MnPt3Co2 [Pmm2, orthorhombic]; v2-sregTM; net magnetic moment μ 1.39 μB per atom
PbZn4SSe4 [I-4m2, tetragonal]; hybrid DFT (HSE06); calculated E_gap 1.64 eV
SrAg4 [I4/mmm, tetragonal], (100) biaxial strain, ε = -0.8%; AM05; volume per atom 22.6 Å3/atom
LaRh2O6 [P-31m, trigonal], (10-10) biaxial strain, ε = +2.4%; MACE-MPA-0 (machine-learned potential); strain energy E_s 8.625 meV per atom; mean in-plane stress (negative in compression) 4.130 GPa
Ba2Mn2Rh2As3P [C2], at 1.5 GPa; optPBE-vdW; DOS within ~0.2 eV of E_F 0.575 states/eV per atom
Bi3Se4 [R-3m, rhombohedral]; TPSS; DOS within ~0.2 eV of E_F 0.369 states/eV per atom
FePt3 [I4/mmm], -1.5% biaxial strain in the (001) plane; hybrid DFT (HSE06); calculated E_gap 0.00 eV
FeWS2Se2 [C2/m, monoclinic], constrained to the SnWS2Se2 lattice; r²SCAN+rVV10 (remark: doubtful); spin polarisation near the Fermi level -22.42 %
N [P63/mmc]; DD-r²SCANH; calculated E_gap 14.49 eV; vs experiment: N2 (Pa-3): optical gap 8.5 eV (film, 6 K, VUV absorption)
CaZrO3 [P4/mbm]; mBJ; calculated E_gap 4.41 eV
Sn6SSe4Te [P3m1, trigonal]; PET-OMat-S (machine-learned potential); G_VRH 11.84 GPa; Young's modulus (Voigt–Reuss–Hill average) 31.62 GPa; second-order elastic constant C11 66.71 GPa; second-order elastic constant C12 21.85 GPa; second-order elastic constant C13 25.20 GPa; second-order elastic constant C33 31.27 GPa
Mo2Pd2GeSi [Pmc2_1, orthorhombic]; DFT (r2SCAN); volume per atom 14.6 Å3/atom
TaNbO4 [Pmn21]; MACE-MPA-0 (machine-learned potential); volume per atom 12.2 Å3/atom
CsLaSn2O6 [P4/mmm, tetragonal]; SevenNet-0 (machine-learned potential); bulk modulus B 138 GPa
C2Cl6Zn [P2_1/c, monoclinic], at 2 GPa; DFT (LDA); calculated direct gap E_g,dir 3.367 eV
CaYCu2Ga [Imm2], on the lattice of CaYIr2Ga; DFT (r2SCAN); calculated E_gap 0.00 eV
Mo5Cr [C2/m, monoclinic], +1% strain along [010], no Poisson relaxation; DFT (r2SCAN); mean NN distance 2.678 Å; minimum first-shell distance around Cr 2.669 Å; maximum first-shell Cr–neighbour separation r_max 2.681 Å
Ca4Mg2As2BiSb [Cm, monoclinic], -0.5% axial strain in the [001] direction; DFT (r2SCAN); hole effective mass m_h* harmonically averaged over directions 0.483 m_e
BeCdSiO4 [I-4, tetragonal]; TM; hole effective mass m_h* harmonically averaged over directions 1.865 m_e
CoSn [Pm-3m], on the lattice of CoAl; DFT (r2SCAN); DOS within ~0.2 eV of E_F 0.776 states/eV per atom; average Fermi velocity 3.344 10⁵ m/s; second-order elastic constant C12 508.6 GPa; second-order elastic constant C44 194.8 GPa
BaCaScTiO6 [F-43m, cubic], constrained to the BaSrScTiO6 lattice; MS-B86bl; DOS within ~0.2 eV of E_F 0.572 states/eV per atom
InGa2Al3Sb6 [R3, rhombohedral]; DFT (PBEsol); wavenumber of the lowest-lying optical phonon at the Brillouin zone centre (negative if imaginary) 38.33 cm^-1
Pb2TiTaO6 [P4/mmm, tetragonal]; hybrid DFT (HSE06); DOS within ~0.2 eV of E_F 0.194 states/eV per atom
UCo2Ni2Sn [Imm2], +2.4% biaxial strain in the (100) plane; DFT (PBEsol); unit-cell parameter a 4.681 Å; unit-cell parameter b 5.068 Å; c-axis length 7.064 Å; crystal density 11.73 g/cm3; mean NN distance 2.521 Å; minimum first-shell distance around Sn 2.795 Å
CoNiGe2Si2 [R3m, rhombohedral]; DFT (r2SCAN); volume per atom 13.7 Å3/atom
MgPd5Al4 [P4/mmm]; DFT (r2SCAN); DOS within ~0.2 eV of E_F 0.323 states/eV per atom
Zn6NSbBi2 [Fm-3m]; DFT (PBEsol); volume per atom 20.0 Å3/atom
Y4S3O4 [Amm2, orthorhombic], at 3 GPa; DFT (PBEsol); volume per atom 16.0 Å3/atom
Cd2BiPO6 [Cmc21]; DFT (PBEsol) (remark: doubtful: two programs disagree under PBEsol); hole effective mass m_h* harmonically averaged over directions 2.694 m_e
C3H5N3O4 [Cc], at 3 GPa; HSE06+D3(BJ); calculated direct gap E_g,dir 5.035 eV
Co3Pt5 [Pmm2]; DFT (r2SCAN); crystal density 17.16 g/cm3; mean NN distance 2.580 Å; unit-cell parameter a 2.717 Å; unit-cell parameter b 4.367 Å; c-axis length 9.397 Å; mean distance between the platinum site and the 12 closest atoms 2.745 Å
Pd5Co2Sn [I4/mmm]; DFT (r2SCAN); bulk modulus B 168 GPa